Compound; Symmetry; System; Method; Remark; Result; lab value
LaHf₂Cd₃In₆; C2/m; -; r2SCAN; -; ⟨dNN⟩ (Cd site, 12-fold coordination) 3.192 Å; -
L12 TaIr₃; Pm3̄m; -; HSE06; -; V/N 15 Å3/atom; volume = 14.70 Å³/atom (diffraction)
InAl₂N₃; I4̄m2; P = 20 GPa; r2SCAN; -; volumetric change -8.595 %; -
HfTiMn4; F-43m; -; AM05; -; V/N 13 Å3/atom; -
Cu₂B₂S₃Se; C2; under biaxial strain of +1% in the (001) plane; HSE06; -; calculated minimum direct band gap 2.629 eV; -
Sn₃SiO₈; C2; -; PBEsol; doubtful; mh* (harmonic average over directions) 6.003 m0; -
Ag2As; P4/nmm; -; LDA; -; density of states within about 0.2 eV of the Fermi energy 0.412 states/eV per atom; -
CuAgIn₂Se₂Te₂; P1; shear strain of +0.75% between the [010] and [100] directions; PBEsol+D3; doubtful: the gap is so narrow that the bands may be crossed or inverted; calculated band gap Eg 0.1 eV; -
Cs₂Zn₂AsSb; P6̄m2; -; mBJ; -; mh* (harmonic average over directions) 0.208 m0; -
InSbSe3; Cmc21; -; HSE06+D3(BJ); -; calculated band gap Eg 0.7 eV; InSbSe3 (Pnma): band gap = 0.92 eV (optical measurement)
Mo₂Si; I4/mmm; -; r2SCAN; -; bulk resistivity at room temperature 39 micro-ohm cm; -
CdAg₂SnTe₄; I4̄2m; -; PBEsol; -; K0 45 GPa; -
TaTiCN; P-6m2; -; TPSS; -; V/N 11 Å3/atom; -
Sc3Ru2Ni; P4/mmm; -; vdW-DF3-opt1; -; density of states within about 0.2 eV of the Fermi energy 0.381 states/eV per atom; -
Sc3C2; C2/m; -; HSE06; -; density of states within about 0.4 eV of the Fermi energy 0.237 states/eV per atom; -
SrCaPtCu; F-43m; on the lattice of SrCaPtAu; PET-MAD-S 1.6 (machine-learned potential); -; lowest zone-center optical phonon frequency (negative if imaginary) 55.46 cm^-1; -
Al3N2Sb; I-4m2; -; HSE06; -; calculated band gap Eg 0.0 eV; -
MgAl2Se4; I-42m; -; r²SCAN+D3(BJ); -; mh* (harmonic average over directions) 0.988 m0; -
HfZr₂; P6/mmm; (0001)-plane biaxial strain: -1.5%, cell clamped out of plane; HSE03; -; "density of states within about 0.2 eV of the Fermi energy 0.560 states/eV per atom; average Fermi velocity 3.901 10⁵ m/s; E_strained − E_unstrained 8.424 meV/atom; average of the two in-plane principal stresses (tension taken as positive) -4.129 GPa"; -
ScTaC₂; R3̄m; -; PBEsol; -; "single-crystal elastic constant C33 454.8 GPa; single-crystal elastic constant C44 189.8 GPa; orientationally averaged unscreened plasma frequency 3.651 eV; basal-plane Drude plasma energy ħω_p 3.700 eV; intraband plasma frequency ωp (E ∥ c) 3.552 eV; direction-averaged ρλ 24.30 10⁻¹⁶ Ω m²"; -
NbV₂MoB₄; Amm2; -; r2SCAN; -; "electron-phonon coupling strength λ 0.325; mean free path of electrons at 300 K 8.572 nm"; -
CsNa₂Au₃; P4/mmm; -; rSCAN; -; calculated band gap Eg 0.0 eV; -
LT-TiPtGe; -; under biaxial strain of -1.6% in the (001) plane; HSE06; -; "calculated minimum direct band gap 2.608 eV; E_strained − E_unstrained 5.696 meV/atom; average of the two in-plane principal stresses (tension taken as positive) -3.420 GPa"; -
LiAlTe2O8; C2/m; on the lattice of LiAlSe2O8; PBEsol; -; lowest zone-center optical phonon frequency (negative if imaginary) 96.44 cm^-1; -
HfZrMoPt; P4mm; -; WC; -; "density of states within about 0.2 eV of the Fermi energy 0.688 states/eV per atom; average Fermi velocity 3.840 10⁵ m/s"; -
In3AuSb4; I-42m; -; PBEsol; -; density of states within about 0.2 eV of the Fermi energy 0.505 states/eV per atom; -
Ta₂WAl; Fm3̄m; -; PBEsol; -; lowest zone-center optical phonon frequency (negative if imaginary) 102.5 cm^-1; -
Al2S3; Cc; -; r2SCAN; -; V/N 22 Å3/atom; -
CaMg2PdPt; Cmcm; -; PBEsol; -; ΔHf -0.6 eV atom⁻¹; -
Al₂Ga₂P₂NSb; Pmm2; -; r2SCAN; -; ΔHf -0.4 eV atom⁻¹; -
CuAl2-type AgIn₂; -; -; HSE12; -; density of states within about 0.2 eV of the Fermi energy 0.304 states/eV per atom; -
ScGaIn₂S₆; Pm; -; LDA; -; mh* (harmonic average over directions) 0.881 m0; -